First-principles data

monoclinic CrMnO₄ [P2₁/m] was studied in DFT (PBEsol), where its maximum local spin moment equals 2.795 μ_B.
tetragonal Co₂NiSi₆ [I4/mmm] was studied in DFT (PBE), where its V/N equals 13 Å3/atom.
A (110)-oriented surface of cubic BAs (6.8 Å film) was studied in PBE0@PBE, where its VBM depth below vacuum equals 6.0 eV.
rock-salt PbSe [Fm-3m] was studied in r2SCAN meta-GGA, where its V/N equals 29 Å3/atom. As measured, it has a volume of 28.67 Å³/atom (298 K, diffraction).
Cd_Al (site 3 of 7) in monoclinic ordered Ga₀.₁₂₅Al₀.₈₇₅As₀.₅Sb₀.₅ [Cm] (7.14% Cd) was studied in r2SCAN meta-GGA, where its cell length a equals 28.72 angstrom, its b equals 4.138 angstrom, its lattice constant c equals 7.295 angstrom, its average distance from the impurity site to the 4 nearest atoms equals 2.697 angstrom and its lattice volume change on a per-atom basis equals 0.793 %.
Li4SeSO8 [P-1] was studied in DFT (PBE) (remark: doubtful), where its reciprocal of the direction-averaged inverse hole effective mass equals 8.486 mₑ.
A (101)-oriented surface of β-Cu₂HgI₄ (16.7 Å film) was studied in DFT (PBEsol), where its VBM depth below vacuum equals 5.2 eV.
Within DFT (PBE), Va_Pd (q = 0) in monoclinic BaPd₂As₂ [P2/m] (30-atom cell) is found to have a D(E) averaged from about 0.4 eV below to about 0.4 eV above EF of 0.420 states/eV per atom.